First-principles data

formula	space group	system	measured	method	remark	V/N [Å3/atom]
VSe (vanadium monoselenide)	Pnma	-	VSe (P63/mmc): volume = 16.59 Å³/atom (diffraction)	AM05	-	15.1
Sr3BaS4	Cmmm	-	-	r²SCAN	-	29.0
Ga3GeCN3	Pm	-	-	PET-OMat-S (machine-learned potential)	-	11.9
LiSe2Y	P4/mmm	-	-	PET-OMat-S (machine-learned potential)	-	23.2
AuBi2K4Rb	R-3m	-	-	GGA-PBEsol	-	38.3
Br3ClH3I2LiNa2	P1	-	-	r²SCAN	-	29.5
CuSc3Si2Zn3	P-62m	-	-	r²SCAN	-	16.2
AlCd2NaS4	I-42m	-	-	r²SCAN	-	24.0
AsBiCs2Sr2	P4mm	-	-	r²SCAN	-	45.9
SiSSe	Ima2	+2% biaxial strain in the (010) plane	-	DFT-LDA	doubtful: it relaxed to a cell whose proportions differ from the given one's by over 8%	25.1
InSc2Te2Y	P4mm	(001) in-plane biaxial strain of +0.8%	-	GGA-PBEsol	-	25.7
AuFe4Zr	F-43m	(001) in-plane biaxial strain of -1.5%	-	HSE	-	14.5
HfIr2Y	P4/mmm	-	-	MS1	-	18.4
AuCaCuGe2	I-4m2	-	-	r²SCAN	-	18.9
AcAg2BS3Se	P1	-	-	GGA-PBEsol	-	20.0
FHK	C2/m	-	-	rev-vdW-DF2	-	18.1